First-principles data

Compound & System & Functional & Phononic part of the thermal conductivity [W m-1 K-1] & Isotopically pure lattice thermal conductivity [W m-1 K-1] & Polycrystalline lattice thermal conductivity (100 nm grain size) [W m-1 K-1] & Lattice thermal diffusivity [mm²/s] & ρc_v [MJ/(m³ K)] & Heat-capacity-weighted relative anharmonic linewidth (% of phonon frequency) & lab value \\
\hline
C-type Tm$_2$O$_3$ & temperature: 300 K & r2SCAN meta-GGA & 14 & 14 & 6.5 & 6.1 & 2.38 & 1.2 & thermal conductivity = 9.64 W/(m K) (300 K) \\